DFT (PBE) gives monoclinic AlGaO3 a theoretical direct gap E_g,dir of 3.356 eV. When AlGaO3 (alloy, R-3c) is measured, the band gap is 6.45 eV (film, XPS energy-loss onset).

rVV10 predicts that S4Se2V3 (P-3m1) (on the lattice of Sn3S4Se2) has a lowest optical phonon frequency at Γ (imaginary shown as negative) of -193.4 cm-1.